Simulation summary

Rb3Ta2AsS11 [Cc, monoclinic], structure relaxed with r2SCAN+rVV10; G₀W₀@HSE06; theoretical band gap 3.6 eV [experiment: optical gap = 2.21 eV (powder, electronic absorption spectroscopy)]
LBO (LiB3O5) [Pna21], on the r2SCAN structure; HSE06 with spin-orbit coupling; theoretical band gap 8.3 eV [experiment: band gap = 7.75 eV (298 K, direct)]
K3Ta2AsS11 [Cc, monoclinic]; HSE06, corrected for spin-orbit coupling; theoretical band gap 2.8 eV [experiment: optical gap = 2.21 eV (powder, electronic absorption spectroscopy)]
ZnTa2O6 [P42/mnm]; PBE0; theoretical band gap 5.3 eV [experiment: ZnTa2O6 (Pbcn): band gap = 4.36 eV]
TlAgSe2 [P-31m, trigonal]; vdW-DF-cx; theoretical band gap 0.0 eV [experiment: TlAgSe2 (phase not stated): band gap = 0.72 eV]
Li2ZnGe [F-43m, cubic]; hybrid DFT (HSE06); theoretical band gap 0.3 eV
GaV4S8 [F-43m]; vdW-DF2; theoretical band gap 0.0 eV [experiment: band gap = 0.26 eV (cubic lacunar spinel, single crystal, 300 K, infrared reflectivity)]
CaF2 [Fm-3m]; r2SCAN+D4; theoretical band gap 8.1 eV [experiment: band gap = 12.0 eV (fluorite)]
Ba3Ho2P4S16 [Pbcn]; r2SCAN+D4 (remark: 4f levels left out); theoretical band gap 2.7 eV
Tm2ZnS4 [Pnma, orthorhombic], based on the r2SCAN crystal structure; G₀W₀@PBE (remark: 4f levels left out); theoretical band gap 3.8 eV [experiment: band gap = 3.6 eV (olivine type)]
orthorhombic dicalcium germanide, based on the r2SCAN crystal structure; HISS; theoretical band gap 0.9 eV
Li2MoO3(TeO3) [P21/c, monoclinic], based on the r2SCAN crystal structure; evGW0; theoretical band gap 5.5 eV